First-principles data

crystal & symmetry & system & method & remark & result & experimental value \\
\hline
Cd1 Cs1 Te3 Tm1 & #63 & - & PBEsol & - & unit-cell parameter a 4.415 Å; lattice parameter b 16.795 Å; c-axis length 11.551 Å & a = 4.457, b = 16.824, c = 11.696 Å (293 K, diffraction, on the paper's own axes) \\
cubic cesium calcium chloride & - & - & HSE06 & - & atomic volume 32.2 Å^3/atom & - \\
cubic spinel germanium nitride & - & on the r2SCAN structure & QSGW with the vertex & - & calculated Eg 4.15 eV & - \\
manganosite (manganese(II) oxide) & - & - & PBE+D3 & D3 may have made this false & calculated Eg 0.82 eV & band gap = 3.6 eV \\
rock-salt calcium telluride & - & - & r²SCANh & - & calculated minimum direct energy gap 3.63 eV & - \\
rhodium triarsenide & #204 & - & r²SCAN0 & - & B0 144 GPa & bulk modulus = 130 GPa (skutterudite) \\
O20 P5 Rb3 Ti3 & #29 & - & vdW-DF-cx & - & heat of formation -2.62 eV per atom & - \\
monoclinic TaNi3 & - & - & r²SCAN+D4 & - & unit-cell parameter a 4.490 Å; lattice parameter b 5.062 Å; c-axis length 8.544 Å; ∠(a, c) 100.86 degrees & a = 4.532, b = 5.125, c = 8.632 Å (quoted cell, on the paper's own axes) \\
tetraberyllium boride & #129 & - & BLYP & - & atomic volume 7.9 Å^3/atom & volume = 8.00 Å³/atom (diffraction) \\
cubic rubidium borohydride & #216 & - & r2SCAN & - & heat of formation -0.45 eV per atom & RbBH4 (Fm-3m): formation enthalpy = -59 kcal/mol, or -0.426 eV/atom \\
312 MAX phase Ti3GeC2 & - & - & PBE & without LO-TO splitting & ω_max(Γ) 658 1/cm & highest zone-centre phonon = 664 cm⁻¹ (highest Raman-active mode, A1g, Raman spectroscopy) \\
trirutile nickel tantalate & - & - & vdW-DF-cx & - & m_spin(Ni) 1.52 μ_B & ordered moment = 1.93 μB (for Ni, at 2 K, by neutron diffraction, on a powder) \\